r²SCAN run on orthorhombic ZrHf3O8 (space group Amm2), +1% biaxial strain in the (001) plane finished: lowest zone-center optical phonon frequency (negative if imaginary) = 31.37 cm-1, average ε∞ = 4.826, long-wavelength refractive index n∞ averaged over polarisation directions = 2.197
DFT-LDA run on rhombohedral CS14 (space group R-3m), -1.5% biaxial strain in the (0001) plane finished: reciprocal of the direction-averaged inverse hole effective mass = 3.281 m₀
GGA-PBEsol run on tetragonal NiCu2Ir (space group I4/mmm), -2.4% biaxial strain in the (100) plane, other dimensions held finished: magnetization M = 0.16 μ_B/atom
rigid-ion Morse (force field) run on orthorhombic Ti4SrBa5O14 (space group Amm2), +0.5% uniaxial strain along [001] finished: cell volume per atom = 14.1 Å³/atom
Stillinger-Weber (force field) run on Cd3Zn2S5 (space group I-4m2) finished: elastic stiffness coefficient c44 = 33.19 GPa, νH = 0.291, longitudinal sound speed in the polycrystalline material = 5.037 km s⁻¹, shear sound speed (polycrystalline) = 2.736 km s⁻¹, Debye temperature (elastic) = 321.1 K
GGA-PBEsol run on tetragonal CuPd2Al (space group P4/mmm) finished: Debye temperature (elastic) = 405.4 K
PET-OMAD-S (machine-learned potential) run on rhombohedral Al2Ga3P3As2 (space group R3m) finished: elastic stiffness coefficient c44 = 36.25 GPa, νH = 0.266, Vickers hardness predicted by an empirical model = 6.218 GPa, longitudinal sound speed in the polycrystalline material = 5.713 km s⁻¹, shear sound speed (polycrystalline) = 3.226 km s⁻¹, Debye temperature (elastic) = 385.8 K
rVV10 run on tetragonal Sn2InAg4Sb (space group I4/mmm) finished: cell volume per atom = 25.1 Å³/atom
GGA-PBEsol run on AlB2-type chromium diboride, +1% biaxial strain in the (0001) plane finished: a-axis lattice constant = 2.982 Å, lattice constant c = 2.876 Å, volumetric mass density = 5.519 g/cm³, avg. NN distance rNN = 1.896 Å, min. Cr–1NN distance = 2.243 Å, longest Cr bond length in the first coordination shell = 2.243 Å [experiment: unstrained CrB2 (P6/mmm): density 5.1 g/cm³; unstrained CrB2 (hexagonal C32 (AlB2-type), P6/mmm): a = 2.972 Å (single crystal, single-crystal neutron diffraction)]
r²SCAN run on rhombohedral magnesium oxide (space group R3m) finished: volumetric mass density = 2.836 g/cm³, avg. NN distance rNN = 1.970 Å, a-axis lattice constant = 3.252 Å, average of the 4 shortest interatomic distances from the Mg site = 1.972 Å [experiment: MgO (periclase, Fm-3m): density 3.6 g/cm³ (specific gravity)]
HSE run on Ca2HfO4 (space group I4/mmm), at 15 GPa finished: elastic stiffness coefficient c33 = 365.2 GPa, elastic stiffness coefficient c44 = 69.51 GPa, νH = 0.300, longitudinal sound speed in the polycrystalline material = 7.447 km s⁻¹, shear sound speed (polycrystalline) = 3.982 km s⁻¹, Debye temperature (elastic) = 564.8 K
SG4 run on cubic PbTe2 (space group Pa-3) (remark: doubtful: the gap is so narrow that the bands may be crossed or inverted) finished: computed band gap Eg = 0.03 eV
GGA-PBEsol run on monoclinic SnCu2O4 (space group C2/m) finished: formation energy from the elements = -0.96 eV/atom
SevenNet-l3i5 (machine-learned potential) run on tetragonal Ni9PtFeMn (space group P4mm), -3.6% biaxial strain in the (001) plane finished: strain energy = 23.93 meV per atom, average in-plane normal stress (+ tensile, − compressive) = -9.966 GPa
rev-vdW-DF2 run on Sb2AgTe4 (space group P3m1) finished: cell volume per atom = 31.5 Å³/atom
GGA-PBEsol run on orthorhombic Al3PtY4 (space group Pmm2) finished: cell volume per atom = 23.3 Å³/atom
PET-OMat-S (machine-learned potential) run on trigonal Ac2S2Te (space group P-3m1) finished: elastic stiffness coefficient c44 = 27.73 GPa, νH = 0.324, longitudinal sound speed in the polycrystalline material = 3.440 km s⁻¹, shear sound speed (polycrystalline) = 1.756 km s⁻¹, Debye temperature (elastic) = 181.6 K
B3LYP run on triclinic C10H10FeN4O10 (space group P-1), at 3 GPa finished: computed band gap Eg = 2.47 eV
revM11 run on orthorhombic Cd3BeSe2Te2 (space group Pmm2), on the lattice of BeHg3Se2Te2 finished: computed band gap Eg = 5.74 eV
r²SCAN run on orthorhombic PdMo5TiTa (space group Immm) finished: cell volume per atom = 15.8 Å³/atom
SevenNet-0 (machine-learned potential) run on ScGeTaO6 (space group P42nm) finished: elastic stiffness coefficient c44 = 88.51 GPa, νH = 0.288, longitudinal sound speed in the polycrystalline material = 7.066 km s⁻¹, shear sound speed (polycrystalline) = 3.853 km s⁻¹, Debye temperature (elastic) = 569.6 K
r²SCAN run on tetragonal In3Pt12Fe (space group P4/mmm) finished: formation energy from the elements = -0.40 eV/atom
MEAM (force field) run on monoclinic Fe4Mn (space group C2/m) (remark: without LO-TO splitting) finished: highest phonon wavenumber at q = 0 (without LO–TO splitting) = 271 cm-1
r²SCAN+D3(BJ) run on WMo3S6Se2 (space group Imm2) finished: a-axis lattice constant = 3.204 Å, b-axis length = 25.08 Å, lattice constant c = 5.543 Å, volumetric mass density = 6.130 g/cm³, avg. NN distance rNN = 2.420 Å, min. Se–1NN distance = 2.518 Å